- orthorhombic CrSe₄V (space group Imma), at 1 gigapascals: DFT (PBE) lattice constant a 6.833 Å, lattice constant b 7.274 Å, lattice constant c 9.914 Å, density 5.645 g/cm³, mean distance to the nearest neighbour 2.493 Å, shortest distance from Se to its first shell of neighbours 2.489 Å
- Ag5FI4 (space group I4/mmm): DFT (PBEsol) volume 26.1 Å³ per atom
- monoclinic HfO₂ (space group C2/m): r2SCAN meta-GGA volume 14.3 Å³ per atom [experiment: HfO2 (P21/c): volume 11.53 Å³/atom (diffraction)]
- VW2CN2 (space group P3m1): rSCAN density of states within about 0.2 eV of the Fermi level 0.330 states/eV per atom